1. Bi10Fe8O27 (space group Cm): r²SCAN+U volume per atom 14 Å³/atom
2. monoclinic Sc2Ta3Ir5 (space group No. 11): r2SCAN meta-GGA volume per atom 16 Å³/atom
3. cubic Lu3MgN (space group No. 221): r2SCAN meta-GGA volume per atom 21 Å³/atom
4. tetragonal Na4RuO4 (space group No. 87): r2SCAN meta-GGA volume per atom 13 Å³/atom
5. trigonal ordered NiSb0.5P0.5 (space group No. 164): r²SCAN+rVV10 volume per atom 15 Å³/atom
6. orthorhombic CuZnO2 (space group No. 65): r²SCAN+U volume per atom 10 Å³/atom
7. monoclinic Ca2CuIn (space group No. 8): r2SCAN meta-GGA volume per atom 26 Å³/atom
8. Fe2Nb4O13 (space group C2/m): r²SCAN+U+rVV10 volume per atom 13 Å³/atom
9. TiV3Co2AlB12 (space group Imm2): r2SCAN meta-GGA volume per atom 8 Å³/atom
10. monoclinic Sr2ScRuO6 (space group No. 14): r2SCAN meta-GGA volume per atom 13 Å³/atom
11. tetragonal Ir4Ge3 (space group No. 139): r2SCAN meta-GGA volume per atom 16 Å³/atom
12. Ti2SiO6 (space group P2): r2SCAN meta-GGA volume per atom 12 Å³/atom
13. cubic ScNiCuAl (space group No. 216): r2SCAN meta-GGA volume per atom 14 Å³/atom
14. rhombohedral Ca7Ru2O12 (space group No. 155): r2SCAN meta-GGA volume per atom 13 Å³/atom
15. MnAl3C3 (space group R3m): r2SCAN meta-GGA volume per atom 11 Å³/atom
16. tetragonal BaBe2P2 (space group No. 139): r2SCAN meta-GGA volume per atom 18 Å³/atom
17. Ba3FeWN5 (space group Pnnm): r2SCAN meta-GGA volume per atom 20 Å³/atom
18. orthorhombic CdFeInTiO6 (space group No. 31): r²SCAN+U volume per atom 12 Å³/atom
19. trigonal iridium diselenide (space group No. 164): r2SCAN meta-GGA volume per atom 22 Å³/atom; vs observed: IrSe2 (Pnma): volume 19.35 Å³/atom (diffraction)
20. Cu2ZnGe2 (space group P-3m1): r2SCAN meta-GGA volume per atom 16 Å³/atom
21. orthorhombic Y4AgGa3 (space group No. 38): r2SCAN meta-GGA volume per atom 24 Å³/atom
22. monoclinic Zn2HfGeO6 (space group No. 14): r2SCAN meta-GGA volume per atom 12 Å³/atom
23. orthorhombic BiIr2O7 (space group No. 60): r²SCAN+rVV10 volume per atom 12 Å³/atom
24. Hf2ZrNi9 (space group P-3m1): DFT (PBEsol) volume per atom 13 Å³/atom